Simulation summary

Crystal; Space group; Case; experiment; Functional; Remark; Result
barium stannate; Imma, no. 74; -; BaSnO3 (Pm-3m): volume = 13.87 Å³/atom (diffraction); DFT (LDA); -; volume per atom 13.9 Å³/atom
GaAlIn2SbAs3; Pmm2; -; -; DFT-PBEsol; -; θD from elastic constants 265.1 K
GaZnIrSr; R3m, no. 160; -; -; DFT-r2SCAN; -; formation enthalpy -0.44 eV/atom
Zr₃SiS; Cmcm, no. 63; -; -; DFT-r2SCAN; -; "crystallographic density Dx 5.713 g/cc; average nearest-neighbor distance 2.536 Å; a-axis length 3.663 Å; unit-cell parameter b 11.74 Å; length of lattice vector c 9.022 Å; mean distance between the sulfur site and the 6 closest atoms 2.524 Å"
PbZnLiNaSe₄; Pc, no. 7; -; -; PBEsol+D3(BJ); -; volume per atom 26.3 Å³/atom
Zr₆CN₅; R32, no. 155; with the lattice vectors of Nb₆CN₅; -; DFT-PBEsol; -; resistivity ρ at 300 K 36.9 μΩ-cm
D03 YMg₃; -; -; -; MACE-MPA-0 (machine-learned potential); -; volume per atom 24.5 Å³/atom
Sr2ScAgF8; I4/mmm; -; -; DFT-PBEsol; doubtful; mh* (harmonic average over directions) 5.794 m_e
PbBrI; R3̄m, no. 166; -; -; DFT (LDA); without LO-TO splitting; highest Γ-point phonon frequency 141 cm^-1
copper indium sulfide; R3m, no. 160; -; CuInS2 (chalcopyrite, I-42d): thermal conductivity = 0.037 W/(cm K); DFT-PBEsol; doubtful; "mean κ_lat (T = 300 K) 5.068 W/(m K); lattice thermal conductivity κL along c at 300 K 2.944 W/(m K); isotopically pure lattice thermal conductivity κ_pure at 300 K, averaged over x, y and z 5.099 W/(m K)"
CaSrCs₂I₂Br₄; I4/mmm, no. 139; with the lattice vectors of Cs₂SrMnI₂Br₄; -; DFT-r2SCAN; without LO-TO splitting; highest Γ-point phonon frequency 246 cm^-1
NiAl4Si; P4/mmm; -; -; AM05; -; volume per atom 16.2 Å³/atom